Calculated properties

Task: estimate the DFT (PBEsol) result for Al2RuTi3 [P4/mmm].
Answer: volume 15.4 Å³ per atom

Task: estimate the HSE06+D3(BJ) result for BiSSbTe2 [P2/m].
Answer: volume 28.6 Å³ per atom

Q: What does DFT (LDA) give for Br2ClRb3 [P-3m1]?
A: The volume is 35.5 Å³ per atom.

Task: estimate the SOGGA result for chalcopyrite CuInS2 [I-42d] (+3% biaxial strain in the (001) plane).
Answer: volume 20.9 Å³ per atom
Experiment gives unstrained CuInS2 (I-42d) a volume of 21.04 Å³/atom (diffraction).

Task: estimate the PET-MAD-S 1.6 (machine-learned potential) result for As3SSc4 [Cmmm].
Answer: volume 19.9 Å³ per atom

Task: estimate the HSE06+D3(BJ) result for Al2In2STe5 [Cm].
Answer: volume 29.5 Å³ per atom

Q: What does PET-OMAD-S (machine-learned potential) give for CGaHf2 [P63/mmc]?
A: The volume is 15.9 Å³ per atom.

Task: estimate the r2SCAN+D3(BJ)-ATM result for Mg2ScAg3 [P4/mmm].
Answer: volume 18.4 Å³ per atom

Task: estimate the PET-OMAD-S (machine-learned potential) result for Co2Cu3NiSn6 [R-3] (under 4 GPa pressure).
Answer: volume 16.7 Å³ per atom

Task: estimate the optPBE-vdW result for Ge2Si2TiW [F222].
Answer: volume 15.1 Å³ per atom

Task: estimate the r2SCAN+SOC result for AlZr3 [P63/mmc].
Answer: volume 21.1 Å³ per atom
Experiment gives AlZr3 (Pm-3m) a volume of 21.18 Å³/atom (diffraction).

Q: What does BEEF-vdW give for ScY2Zn3 [P4/mmm]?
A: The volume is 21.7 Å³ per atom.

Task: estimate the SCAN+rVV10 result for ZrAuGa [P63mc].
Answer: volume 18.1 Å³ per atom

Q: What does revTPSS give for Be2Cd2S3Se [Amm2] (under 5 GPa pressure)?
A: The volume is 18.9 Å³ per atom.

Task: estimate the DFT (r2SCAN) result for Cl2F4GaTl [C2/m].
Answer: volume 16.5 Å³ per atom

Task: estimate the MS1 result for BaO6PtS [P312].
Answer: volume 13.6 Å³ per atom

Task: estimate the N12 result for A15 AuTi3.
Answer: volume 16.1 Å³ per atom
As measured, AuTi3 (Pm-3n) has a volume of 16.54 Å³/atom (diffraction).

Q: What does hybrid DFT (HSE06) give for Ti3Co2Ir3 [P-62m]?
A: The volume is 13.5 Å³ per atom.

Task: estimate the DFT (PBEsol) result for AgAl6Ti [P4/mmm].
Answer: volume 15.9 Å³ per atom

Task: estimate the DFT (PBEsol) result for GaO3Y [R-3c].
Answer: volume 10.9 Å³ per atom

Task: estimate the DFT (r2SCAN) result for Au2S2SiTe2Zn [C2].
Answer: volume 26.6 Å³ per atom

Task: estimate the DFT (PBEsol) result for As5Ba3N8O6P [P1] (remark: doubtful: the cell isn't fully relaxed).
Answer: volume 14.4 Å³ per atom

Task: estimate the DFT (r2SCAN) result for RbKNaTiOF5 [Imm2].
Answer: volume 14.8 Å³ per atom

Q: What does SCAN+rVV10 give for Na2H6PtO6 [P-3]?
A: The volume is 8.5 Å³ per atom.
Experimentally, it has a volume of 9.33 Å³/atom (diffraction).